Simulation summary

Crystal; Symmetry; Case; Theory; Remark; Highest Γ-point phonon frequency [cm⁻¹]; measured
WN2; P-6m2, hexagonal; +1% uniaxial strain along [1-100]; DFT-PBEsol; without LO-TO splitting; 1088; -
Ti2SiGe; P-6m2; -; DFT (r2SCAN); without LO-TO splitting; 397; -
CoNiCu; I4mm; -; MACE-MPA-0 (machine-learned potential); without LO-TO splitting; 233; -
Cr2SeTe; P-3m1; -; PET-OMat-S (machine-learned potential); without LO-TO splitting; 221; -
rocksalt ScN; Fm-3m, cubic; -1.2% uniaxial strain along [110]; DFT-PBE; without LO-TO splitting; 304; ScN (Fm-3m): highest zone-centre phonon = 340.7 cm⁻¹ (film, spectroscopic ellipsometry)
hcp Ni; -; -; DFT (LDA); without LO-TO splitting; 317; -
Ga2PAs; Pmn21; +1% biaxial strain in the (001) plane; MACE-MPA-0 (machine-learned potential); without LO-TO splitting; 340; -
rutile SnO2; P42/mnm; +1.6% uniaxial strain along [001], other dimensions held; optB88-vdW; without LO-TO splitting; 684; unstrained SnO2 (rutile, P42/mnm): highest zone-centre phonon = 782 cm⁻¹ (single crystal, B2g)
GeHfO4; P63mc, hexagonal; -; DFT-PBE; without LO-TO splitting; 995; -
Ni2CuSn; F-43m, cubic; -; PET-OMat-S (machine-learned potential); without LO-TO splitting; 218; -
wurtzite GaN; P63mc; -; DFT-PBE; without LO-TO splitting; 654; highest zone-centre phonon = 692 cm⁻¹ (300 K, inelastic x-ray scattering)
Y4Se3; R-3m, rhombohedral; -; PET-OMAD-S (machine-learned potential); without LO-TO splitting; 219; -
MnFe; P4/mmm, tetragonal; -4.5% biaxial strain in the (100) plane, other dimensions held; MEAM (force field); without LO-TO splitting; 253; -
PbCuH4; P4/mmm, tetragonal; -; MACE-MPA-0 (machine-learned potential); "doubtful: it relaxed to a cell whose proportions differ from the given one's by over 8%; without LO-TO splitting"; 1948; -
AgScO2; R-3m, rhombohedral; on the lattice of AgInO2; SevenNet-0 (machine-learned potential); without LO-TO splitting; 575; -
2H-CuAlO2; -; -; DFT (r2SCAN); without LO-TO splitting; 862; CuAlO2 (delafossite, R-3m): highest zone-centre phonon = 767 cm⁻¹ (powder, Raman spectroscopy)